First-principles data

Formula & Symmetry & System & Theory & Calculated electronic band gap [eV] & lab value \\
\hline
PdCuSn & I4/mmm & (001) surface, 6.8 Å film & DFT-PBEsol & 0.00 & - \\
double perovskite La$_{2}$MnNiO$_{6}$ & P2$_{1}$/c & (010) facet, 8.1 Å thick & DFT-r2SCAN & 0.91 & bulk La2MnNiO6 (P21/c): band gap = 1.4 eV \\
MgCd$_{2}$S$_{3}$ & Cmc2$_{1}$ & - & HSE12s & 3.01 & - \\
MgCdHg$_{3}$S$_{5}$ & R3m & (11$\bar{2}$0) facet, 8.3 Å thick & r2SCAN+D3(BJ) & 1.58 & - \\
Ca$_{4}$PoTe$_{3}$ & Pm$\bar{3}$m & - & DFT-HSE06 & 2.28 & - \\
BaGdO$_{2}$ & C2/m & - & DFT-HSE06 & 0.00 & - \\
gallium orthotantalate & Pnc2 & (110) facet, 8.5 Å thick & DFT-r2SCAN & 3.93 & bulk GaTaO4 (P2/c): band gap = 4.61 eV (powder, diffuse reflectance) \\
HgPH$_{3}$ & P2$_{1}$/m & 2D sheet, layer count 2 & DFT-r2SCAN & 2.35 & - \\